paraelectric antimony sulfoiodide
functional: HSE06+D3
formation energy from the elements: -0.4 eV atom⁻¹
experimental value: SbSI (phase not stated): formation enthalpy -25.4 kcal/mol (vapour pressure measurement)

hexagonal Bi$_3$(TeO$_6$)(BO$_3$) (#173)
functional: vdW-DF2
calculated minimum direct energy gap: 2.47 eV

perovskite KZnF3 (Pm-3m)
functional: rev-vdW-DF2
calculated minimum direct energy gap: 5.46 eV

strontianite (strontium carbonate) (#62)
functional: HSE06, Reuss's bound, as under hydrostatic pressure
bulk modulus K: 58 GPa
experimental value: bulk modulus 58 GPa (strontianite, isothermal, pressure derivative assumed 4, DAC compression)

A15 V$_3$Sn
functional: vdW-DF3-opt2
formation energy from the elements: -0.1 eV atom⁻¹
experimental value: formation enthalpy -66.9 kJ/mol (cubic, 298 K)

zircon-type yttrium phosphate, geometry optimized with r2SCAN
functional: QSGW
calculated band-gap energy: 10.7 eV
experimental value: optical gap 8.55 eV (powder, 7 K, exciton peak in VUV luminescence excitation spectrum)

Tb$_3$Fe$_5$O$_{12}$ garnet
functional: r2SCAN+U
remark: 4f moments left out
spin magnetic moment of Fe: 3.98 μ_B

zero-dimensional perovskite tetracesium lead hexabromide (#167), r2SCAN+rVV10 optimized structure
functional: an optimally tuned hybrid with spin-orbit coupling
calculated minimum direct energy gap: 5.41 eV
experimental value: optical gap 3.6 eV (powder, 295 K, diffuse reflectance)

antifluorite Rb2O (Fm-3m)
functional: BLYP
formation energy from the elements: -1.0 eV atom⁻¹
experimental value: formation enthalpy -1.1405 eV/atom (constant-enthalpy free-energy fit from 298 K)

CsInCl3 (I4/m)
functional: rev-vdW-DF2
a-axis length: 16.956 angstrom
lattice parameter c: 11.041 angstrom

mullite-type Bi$_2$Fe$_4$O$_9$
functional: rev-vdW-DF2
spin magnetic moment of Fe: 3.45 μ_B
spin magnetic moment of O: 0.34 μ_B
experimental value: ordered moment 3.52 μB (single crystal, for Fe, 15 K, single-crystal neutron diffraction)

spherocobaltite (cobalt carbonate)
functional: DFT-PBEsol
spin magnetic moment of Co: 2.42 μ_B

tetragonal strontium molybdate
functional: r2SCAN+D3
volume: 14 Å^3/atom
experimental value: volume 14.59 Å³/atom (diffraction)

CsCl-type LaAg
functional: optB86b-vdW
formation energy from the elements: -0.3 eV atom⁻¹

hematite (ferric oxide)
functional: AM05
G$_{iso}$: 74.8 GPa
E (polycrystalline average): 196 GPa
polycrystalline Poisson's ratio ν: 0.307
elastic stiffness constant C$_{11}$: 278 GPa
elastic stiffness constant C$_{12}$: 123 GPa
elastic stiffness constant C$_{13}$: 111 GPa
experimental value: shear modulus 91 GPa (hematite, 298 K), Young's modulus 275 GPa (hematite), Poisson's ratio 0.308 (hematite, polycrystal, 298 K, ultrasonic interferometry), C11 355.9 GPa (single crystal, 298 K, ultrasonic)

D024 ZrPd$_3$ (#194)
functional: HSEsol
volume: 15 Å^3/atom
experimental value: volume 15.74 Å³/atom (diffraction)